Computed values

Task: estimate the DFT (r2SCAN) result for B2 AuCd.
Answer: ΔE$_{f}$ -0.2 eV per atom
In the lab, AuCd (Pm-3m) shows a formation enthalpy of -37.8 kJ/mol.